compound & symmetry & system & method & result & experimental value \\
\hline
Pt1 Si2 Ti1 & Pmmm & -2.4% uniaxial strain along [010] & PET-OMat-S (machine-learned potential) & strain energy per atom 0.830 meV atom⁻¹; uniaxial stress (tension positive) -0.422 GPa & - \\
cuprite Cu$_2$O & - & +2.4% biaxial strain in the (001) plane, other dimensions held & rigid-ion Morse (force field) & strain energy per atom 9.402 meV atom⁻¹; average in-plane normal stress (+ tensile, − compressive) 4.521 GPa & - \\
In3 O6 Sc1 & P$\bar{3}$m1 & - & DFT-PBE & electron band mass 0.23 mₑ & - \\
Sc2GaN3 & P-3m1 & - & DFT-PBE & theoretical E$_{gap}$ 0.80 eV & - \\
ordered Sn$_{0.25}$Si$_{0.75}$O$_2$ & Cmmm & - & DFT (LDA) & a 6.001 angstrom; length of lattice vector b 6.167 angstrom; lattice parameter c 5.640 angstrom; D$_{calc}$ 5.266 g/cm^3; nearest-neighbor distance averaged over all atoms 1.801 angstrom; shortest center-to-vertex distance in the Sn coordination polyhedron 1.981 angstrom & - \\
B1 ScN & - & - & LAK & V/N 11.6 Å3/atom & volume = 10.94 Å³/atom (diffraction) \\
PbSrSn2O6 & P4/mmm & - & PBE0@PBE & theoretical E$_{gap}$ 3.93 eV & - \\
S2 Se2 Ta1 W1 & P$\bar{6}$m2 & - & optB88-vdW & D(E) averaged from about 0.2 eV below to about 0.2 eV above E$_F$ 0.437 states/eV per atom & - \\
Co1 Ni1 Ru1 & P3m1 & +3% biaxial strain in the (0001) plane, other dimensions held & DFT-PBE & net spin moment 0.65 Bohr magnetons per atom & - \\
Al3PAs2 & Imm2 & - & DFT (LDA) & polycrystalline longitudinal sound velocity 6.422 km s⁻¹; transverse elastic wave velocity in the polycrystal 3.652 km s⁻¹; Debye temperature derived from elastic moduli 434.6 K & - \\
theta-Al$_2$O$_3$ & - & -0.8% uniaxial strain along [010] & DFT (LDA) & electron band mass 0.40 mₑ & - \\
Ba2 Cu3 Lu1 O6 & P4/mmm & +2% biaxial strain in the (110) plane & DFT-r2SCAN & strain along the (110) plane normal -1.030 % & - \\
SnO2 & P3121 & +1% biaxial strain in the (10-10) plane, other dimensions held & r2SCAN+D3(BJ) & strain energy per atom 0.391 meV atom⁻¹; average in-plane normal stress (+ tensile, − compressive) 0.393 GPa & - \\
HfZr2O6 & C2 & -1% uniaxial strain along [001] & DFT-PBE & strain energy per atom 0.285 meV atom⁻¹; uniaxial stress (tension positive) -0.332 GPa & - \\
Ge3C & R3m & at 4 GPa & DFT (LDA) & theoretical E$_{gap}$ 0.00 eV & - \\
Hg2 Lu1 Mn1 & P4/mmm & +1% biaxial strain in the (100) plane & DFT-PBEsol & V/N 20.2 Å3/atom & - \\